DFT results

β-CrPO4 [Cmcm], FM spin arrangement; GGA-PBEsol; lattice parameter along the a axis: 5.155 Å; unit-cell parameter b: 7.782 Å; unit-cell parameter c: 6.125 Å; D_calc: 3.973 g/cm³; average nearest-neighbor distance: 1.607 Å; vs experiment: CrPO4 (Cmcm): a = 5.165, b = 7.75, c = 6.131 Å (on the paper's own axes)
AsSe2 [C2/m]; HSE06+D3; lattice parameter along the a axis: 14.99 Å; unit-cell parameter b: 3.830 Å; unit-cell parameter c: 5.716 Å; D_calc: 4.990 g/cm³; average nearest-neighbor distance: 2.363 Å; angle β between the conventional lattice vectors a and c: 109.1 degrees